{"compound": "β-tin", "space_group": "I4₁/amd", "system": "(001) biaxial strain, ε = -1.6%", "experimental value": "Sn (β-Sn, I41/amd): highest zone-centre phonon 126.6 cm⁻¹ (Γ5 mode, zero-pressure value of fit to pressure data, Raman spectroscopy)", "method": "GFN1-xTB (tight binding)", "remark": "without LO-TO splitting", "highest zone-center phonon frequency [cm-1]": 225}
{"compound": "MgGeN₂ (magnesium germanium nitride)", "space_group": "R3̄m", "method": "GGA-PBEsol", "remark": "without LO-TO splitting", "highest zone-center phonon frequency [cm-1]": 670}
{"compound": "calcite calcium carbonate", "experimental value": "CaCO3 (calcite, R-3c): highest zone-centre phonon 1440 cm⁻¹ (powder, film, micro-Raman)", "method": "GGA-PBEsol", "remark": "without LO-TO splitting", "highest zone-center phonon frequency [cm-1]": 1431}
{"compound": "YMgGe", "space_group": "P6₃/mmc", "method": "GGA-PBEsol", "remark": "without LO-TO splitting", "highest zone-center phonon frequency [cm-1]": 309}
{"compound": "delafossite cuprous aluminate", "space_group": "R3̄m", "system": "(0001) biaxial strain, ε = +0.5%", "experimental value": "unstrained CuAlO2 (delafossite, R-3m): highest zone-centre phonon 767 cm⁻¹ (powder, Raman spectroscopy)", "method": "PET-OMAD-S (machine-learned potential)", "remark": "without LO-TO splitting", "highest zone-center phonon frequency [cm-1]": 743}
{"compound": "GaAlN₂", "space_group": "P4/mmm", "system": "ε_[001] = -1%, uniaxial", "method": "PET-OMat-S (machine-learned potential)", "remark": "without LO-TO splitting", "highest zone-center phonon frequency [cm-1]": 651}
{"compound": "WC-type niobium nitride", "system": "(112̄0) biaxial strain, ε = +2%", "method": "GGA-PBE", "remark": "without LO-TO splitting", "highest zone-center phonon frequency [cm-1]": 485}
{"compound": "3C-silicon carbide", "space_group": "F4̄3m", "system": "(001) biaxial strain, ε = +1%", "experimental value": "unstrained SiC (3C (zinc blende), F-43m): highest zone-centre phonon 797.5 cm⁻¹ (292 K, FTIR reflectance)", "method": "GGA-PBEsol", "remark": "without LO-TO splitting", "highest zone-center phonon frequency [cm-1]": 777}
{"compound": "Ga₃N₂As", "space_group": "I4̄m2", "method": "PET-OMAD-S (machine-learned potential)", "remark": "without LO-TO splitting", "highest zone-center phonon frequency [cm-1]": 552}
{"compound": "HfTi2N3", "space_group": "I4/mmm", "method": "GGA-PBEsol", "remark": "without LO-TO splitting", "highest zone-center phonon frequency [cm-1]": 619}
{"compound": "B1 niobium monocarbide", "system": "(111) biaxial strain, ε = +1.6%", "experimental value": "unstrained NbC (Fm-3m): zone-centre TO phonon 17 THz (zone-centre optical mode, TO and LO not distinguished)", "method": "GGA-PBEsol", "remark": "without LO-TO splitting", "highest zone-center phonon frequency [cm-1]": 522}
{"compound": "NbHfCN", "space_group": "P4/mmm", "method": "GGA-PBEsol", "remark": "without LO-TO splitting", "highest zone-center phonon frequency [cm-1]": 599}
{"compound": "2H-tin disulfide", "experimental value": "highest zone-centre phonon 339 cm⁻¹ (single crystal, room-temperature far-infrared reflectivity)", "method": "LDA", "remark": "without LO-TO splitting", "highest zone-center phonon frequency [cm-1]": 337}
{"compound": "Ca₂NCl (calcium nitride chloride)", "space_group": "R3̄m", "method": "PET-OMAD-S (machine-learned potential)", "remark": "without LO-TO splitting", "highest zone-center phonon frequency [cm-1]": 425}
{"compound": "wurtzite ZnTe", "space_group": "P63mc", "experimental value": "ZnTe (zinc blende, F-43m): highest zone-centre phonon 177 cm⁻¹ (single crystal, 300 K, off-resonance Raman)", "method": "PET-OMAD-S (machine-learned potential)", "remark": "without LO-TO splitting", "highest zone-center phonon frequency [cm-1]": 185}
{"compound": "PdS (palladium sulfide)", "space_group": "P4₂/mmc", "experimental value": "PdS (tetragonal PdS, P42/m): highest zone-centre phonon 400.1 cm⁻¹ (ceramic, 10 K, Raman scattering)", "method": "GGA-PBEsol", "remark": "without LO-TO splitting", "highest zone-center phonon frequency [cm-1]": 415}
{"compound": "rock-salt lead telluride", "experimental value": "highest zone-centre phonon 31.46 cm⁻¹ (rocksalt, 296 K, inelastic neutron scattering)", "method": "GGA-PBEsol", "remark": "without LO-TO splitting", "highest zone-center phonon frequency [cm-1]": 44}
{"compound": "cubic cadmium sulphide", "space_group": "F4̄3m", "experimental value": "CdS (F-43m): highest zone-centre phonon 246 cm⁻¹ (film, 4.1 nm, 100 K, in situ resonant Raman)", "method": "GGA-PBE", "remark": "without LO-TO splitting", "highest zone-center phonon frequency [cm-1]": 217}
{"compound": "LiPt₂", "space_group": "Fd3̄m", "method": "PET-OMAD-S (machine-learned potential)", "remark": "without LO-TO splitting", "highest zone-center phonon frequency [cm-1]": 283}
{"compound": "hexagonal titanium diboride", "system": "ε_[11̄00] = +2.4%, uniaxial", "method": "r²SCAN", "remark": "without LO-TO splitting", "highest zone-center phonon frequency [cm-1]": 870}
{"compound": "ScAlN2", "space_group": "P4/mmm", "method": "PET-OMAD-S (machine-learned potential)", "remark": "without LO-TO splitting", "highest zone-center phonon frequency [cm-1]": 624}
{"compound": "B2 IrAl", "system": "(001) biaxial strain, ε = -1%", "method": "PET-OMat-S (machine-learned potential)", "remark": "without LO-TO splitting", "highest zone-center phonon frequency [cm-1]": 286}
{"compound": "Ga₂AlP₂As", "space_group": "I4̄m2", "method": "GGA-PBEsol", "remark": "without LO-TO splitting", "highest zone-center phonon frequency [cm-1]": 429}
{"compound": "ScAu₂Mg", "space_group": "Fm3̄m", "method": "GGA-PBEsol", "remark": "without LO-TO splitting", "highest zone-center phonon frequency [cm-1]": 252}